Computed values

Pd2Al [Cmc21]
functional: r2SCAN-L
near-Fermi-level density of states (DOS, window half-width ≈ 0.2 eV): 0.312 states/eV per atom

TiPtS$_{2}$Se$_{2}$ [#164], at 6 GPa
functional: GFN1-xTB (tight binding)
remark: doubtful: it relaxed to a cell whose proportions differ from the given one's by over 8%
near-Fermi-level density of states (DOS, window half-width ≈ 0.2 eV): 1.184 states/eV per atom

ZrNbSe$_{4}$ [#119], uniaxial strain ε = -0.5% along [001]
functional: HSE06
near-Fermi-level density of states (DOS, window half-width ≈ 0.2 eV): 0.324 states/eV per atom

CaZrBi2 [R-3m]
functional: r2SCAN+SOC
near-Fermi-level density of states (DOS, window half-width ≈ 0.2 eV): 0.262 states/eV per atom
⟨v$_{F}$⟩: 5.223 10⁵ m/s

CaCd$_{2}$GeSi [#107]
functional: HSE12+SOC
near-Fermi-level density of states (DOS, window half-width ≈ 0.2 eV): 0.300 states/eV per atom

Sr$_{4}$Pt [#10], in the Ba$_{4}$Pt lattice
functional: HISS
near-Fermi-level density of states (DOS, window half-width ≈ 0.2 eV): 0.675 states/eV per atom

PtNi [R-3m]
functional: LDA (VWN)
near-Fermi-level density of states (DOS, window half-width ≈ 0.2 eV): 1.593 states/eV per atom
⟨v$_{F}$⟩: 3.208 10⁵ m/s
spin polarization around the Fermi energy: -63.83 %
largest atomic spin magnetic moment: 0.786 μB
experiment: Ni0.5Pt0.5 (alloy, Fm-3m): ordered moment = 0.28 μB (for Ni, magnetic diffuse neutron scattering)

Ga$_{2}$Se$_{2}$Te [#166], -0.5% (0001) biaxial strain
functional: MGGAC
near-Fermi-level density of states (DOS, window half-width ≈ 0.2 eV): 0.221 states/eV per atom

IrO2 [P42/mnm], -3.6% biaxial strain in the (110) plane, other dimensions held
functional: r2SCAN
near-Fermi-level density of states (DOS, window half-width ≈ 0.2 eV): 0.429 states/eV per atom
Drude ħω_p (rms average over x, y and z): 4.096 eV
orientation-averaged ρλ product: 11.74 10⁻¹⁶ Ω m²
E(ε) − E(0): 78.50 meV per atom
average in-plane normal stress (+ tensile, − compressive): -36.18 GPa

CaCdYZn [#99]
functional: PBEsol
near-Fermi-level density of states (DOS, window half-width ≈ 0.2 eV): 0.770 states/eV per atom
⟨v$_{F}$⟩: 3.799 10⁵ m/s
arithmetic mean of the Voigt and Reuss shear moduli: 27.29 GPa
isotropic Young's modulus in the Voigt–Reuss–Hill (VRH) scheme: 68.81 GPa
elastic stiffness coefficient c$_{11}$: 68.19 GPa
elastic stiffness coefficient c$_{12}$: 37.93 GPa

Zn$_{2}$PSe$_{4}$ [#121]
functional: PBEsol
near-Fermi-level density of states (DOS, window half-width ≈ 0.2 eV): 0.376 states/eV per atom

HfV4 [C2/m]
functional: PBEsol
near-Fermi-level density of states (DOS, window half-width ≈ 0.2 eV): 1.531 states/eV per atom
arithmetic mean of the Voigt and Reuss shear moduli: 21.19 GPa
isotropic Young's modulus in the Voigt–Reuss–Hill (VRH) scheme: 60.90 GPa
Poisson's ratio (Voigt–Reuss–Hill average): 0.437
isotropic aggregate V$_{P}$: 4.664 km/s
S-wave velocity of the polycrystalline material: 1.562 km/s

La$_{2}$PtAl$_{3}$ [#166], at 1 GPa
functional: HSE06
near-Fermi-level density of states (DOS, window half-width ≈ 0.2 eV): 0.428 states/eV per atom

AlZr$_{3}$ [#25]
functional: r2SCAN
near-Fermi-level density of states (DOS, window half-width ≈ 0.2 eV): 0.955 states/eV per atom
⟨v$_{F}$⟩: 2.505 10⁵ m/s
Drude ħω_p (rms average over x, y and z): 3.188 eV
orientation-averaged ρλ product: 15.61 10⁻¹⁶ Ω m²

WPt2Ni [Pmmm]
functional: r2SCAN
near-Fermi-level density of states (DOS, window half-width ≈ 0.2 eV): 0.672 states/eV per atom
⟨v$_{F}$⟩: 4.990 10⁵ m/s
Drude ħω_p (rms average over x, y and z): 6.080 eV
orientation-averaged ρλ product: 7.631 10⁻¹⁶ Ω m²

BaNi$_{2}$P$_{2}$ [#139], at 4.5 GPa
functional: optPBE-vdW
near-Fermi-level density of states (DOS, window half-width ≈ 0.2 eV): 0.745 states/eV per atom

Sc$_{2}$HfAlN [#123]
functional: v2-sregTM
near-Fermi-level density of states (DOS, window half-width ≈ 0.2 eV): 0.504 states/eV per atom

PtGe [P4/nmm]
functional: TM
near-Fermi-level density of states (DOS, window half-width ≈ 0.2 eV): 0.152 states/eV per atom

ZrNi2P2 [I4/mmm], -1% biaxial strain in the (100) plane
functional: PBEsol
near-Fermi-level density of states (DOS, window half-width ≈ 0.2 eV): 0.346 states/eV per atom
E(ε) − E(0): 2.776 meV per atom
average in-plane normal stress (+ tensile, − compressive): -3.695 GPa

TaW3Nb2 [Cmm2], on the lattice of TaW3Mo2
functional: r2SCAN+SOC
near-Fermi-level density of states (DOS, window half-width ≈ 0.2 eV): 0.648 states/eV per atom

SrPdAg4 [P-6m2], -3% biaxial strain in the (10-10) plane
functional: SG4
near-Fermi-level density of states (DOS, window half-width ≈ 0.2 eV): 0.280 states/eV per atom
E(ε) − E(0): 18.98 meV per atom
average in-plane normal stress (+ tensile, − compressive): -4.978 GPa

Ba$_{2}$Ir$_{2}$CuRhB$_{4}$ [#21]
functional: SCAN+rVV10
near-Fermi-level density of states (DOS, window half-width ≈ 0.2 eV): 0.419 states/eV per atom

BaMnGe [#129], -2% (100) biaxial strain
functional: LDA
near-Fermi-level density of states (DOS, window half-width ≈ 0.2 eV): 1.201 states/eV per atom
spin polarization around the Fermi energy: -38.80 %
largest atomic spin magnetic moment: 3.089 μB
experiment: unstrained BaMnGe (P4/nmm): ordered moment = 3.7 μB (for Mn, by neutron diffraction)

TiBiS$_{2}$ [#187]
functional: LDA
near-Fermi-level density of states (DOS, window half-width ≈ 0.2 eV): 0.690 states/eV per atom
⟨v$_{F}$⟩: 4.353 10⁵ m/s
largest atomic spin magnetic moment: 0.000 μB